Simulation summary

Task: estimate the HSE06 hybrid DFT result for Ni2GeO4 [Fd-3m] (at 7.5 GPa).
Answer: calculated electronic band gap 4.05 eV

Q: What does HSE06+D3 give for C10H6S2 [P-1, no. 2] (at 1.5 GPa)?
A: The calculated electronic band gap is 3.13 eV.

Task: estimate the HSE06 hybrid DFT result for magnesium antimonate [P-31m, no. 162].
Answer: calculated electronic band gap 4.24 eV
As measured, MgSb2O6 (P42/mnm) has an optical gap of 4.3 eV (powder, optical).

Task: estimate the DFT-LDA result for CN [F-43m].
Answer: calculated electronic band gap 0.00 eV

Task: estimate the HSE06 hybrid DFT result for Na3RuF7 [Cm, no. 8].
Answer: calculated electronic band gap 2.55 eV

Task: estimate the HSE12 result for Cs2BaPb2Te4 [C2/m].
Answer: calculated electronic band gap 1.56 eV

Task: estimate the B3PW91 result for brookite TiO2 [Pbca] (+1.5% uniaxial strain along [100], other dimensions held).
Answer: calculated electronic band gap 4.02 eV
In the lab, unstrained TiO2 (brookite, Pbca) shows a band gap of 3.2 eV (approximate).

Q: What does r2SCAN0 give for PbZnTe2 [I-42d, no. 122]?
A: The calculated electronic band gap is 1.95 eV.

Q: What does r2SCAN meta-GGA give for HfZrTi2Nb4Ge4 [Amm2, no. 38]?
A: The calculated electronic band gap is 0.00 eV.

Q: What does GW (G0W0@PBE) give for arsenic trichloride [R-3, no. 148]?
A: The calculated electronic band gap is 6.53 eV.

Task: estimate the evGW0@r2SCAN result for NaCdPS4 [I-4].
Answer: calculated electronic band gap 4.77 eV

Q: What does GW (G0W0@HSE06) give for SiGe5O12 [Cm, no. 8] (at 3 GPa)?
A: The calculated electronic band gap is 7.18 eV.